Computed values

With DFT (PBEsol), we obtain for a neutral Sn monovacancy (VSn) (site 3 of 4) in Sn2GeSi5 (Cm) (48-atom cell) (remark: doubtful) a M_tot per cell of 0.398 μ_B and a maximum local spin moment of 0.031 μ_B.

Calculations on the (100) surface plane of tungsten manganese cobalt phosphide (WMnCo2P2) (Pmn2_1) (3.5 Å film) with DFT (PBEsol) yield an average nearest-neighbor distance of 2.300 Å, a film thickness (nucleus to nucleus) of 2.323 Å and a shortest interatomic distance d_min of 2.217 Å.

Experiment gives LaNi2Ge2 (I4/mmm) a = 4.186, c = 9.904 Å (ThCr2Si2-type body-centred tetragonal, 300 K, powder XRD). With DFT (PBEsol), we obtain for lanthanum nickel germanide (LaNi2Ge2) (I4/mmm) a unit-cell parameter a of 4.157 Å, a c of 9.789 Å, a density ρ of 7.882 g/cm3, an average nearest-neighbor distance of 2.534 Å and a shortest interatomic distance d_min of 2.365 Å.

Calculations on S-MgCuAl2(001) surface (7.1 Å film) with DFT (PBEsol) yield a DOS near E_F (about ±0.2 eV) of 0.510 states/eV per atom.

With DFT (r2SCAN), we obtain for Cd6TeSSe4 (Cm) a hole effective mass m_h* harmonically averaged over directions of 0.312 m_e and an enthalpy of mixing ΔH_mix from the Cmc21 end members Cd3SSe2 and Cd3TeSe2 of 2.942 meV/atom.

Calculations on SnSi3C4 (R3m) with GFN1-xTB (tight binding) yield a calculated energy gap of 1.63 eV.

With DFT (r2SCAN), we obtain for Ru5Rh (Pmm2) a DOS near E_F (about ±0.4 eV) of 0.870 states/eV per atom.

Calculations on InBPSb(11-20) surface (P3m1) (3.9 Å film) with PBE0@PBE yield a calculated minimum direct energy gap of 2.170 eV.